Measurements on unstrained IrO2 (P42/mnm) find a volume of 10.68 Å³/atom (diffraction). Calculations on rutile-type IrO₂ (-1.5% equibiaxial strain in (100)) with DFT-PBEsol yield a volume per atom of 10.4 Å^3/atom.
Calculations on TaVN₂ in No. 187 with DFT-PBEsol yield a formation energy of -1.32 eV atom⁻¹.
When LaAgSb2 (layered tetragonal Sb-square-net structure, P4/nmm) at ambient pressure is measured, the Debye temperature is 260 K (single crystal, calorimetric, relaxation calorimetry). Calculations on LaAgSb₂ in No. 129 (under 2 GPa) with DFT-PBEsol yield an elastic stiffness c44 of 43.81 GPa, a ν_VRH of 0.291, a v_L (polycrystal) of 3.996 km/s, an isotropic aggregate V_S of 2.171 km/s and a θ_D^el of 247.2 K.
With PET-OMAD-S (machine-learned potential), we obtain for Al₃PAs₂ in No. 156 a formation energy of -0.47 eV atom⁻¹.